AgPb2Br5 (C2/c): calculated and measured properties

Volume. Calculations give 28.89 Å³/atom with r2SCAN+rVV10, 29.79 Å³/atom with r²SCAN, 28.32 Å³/atom with GGA-PBEsol, 30.86 Å³/atom with GGA-PBE, 28.27 Å³/atom with HSE06+D3 and 30.82 Å³/atom with PET-OMat-S (machine-learned potential). Experiment gives 29.22 Å³/atom (diffraction).